First-principles data

Within AM05, Pb4CdS3Se2 (space group R3m) (remark: doubtful: it includes the strain energy of another functional's geometry) is found to have a formation energy of -0.54 eV/atom.
lead monoxide (space group Fm-3m) was studied in optPBE-vdW, where its volume equals 18.4 Å³/atom. Experimentally, PbO (P4/nmm) has a volume of 19.68 Å³/atom (77 K, diffraction).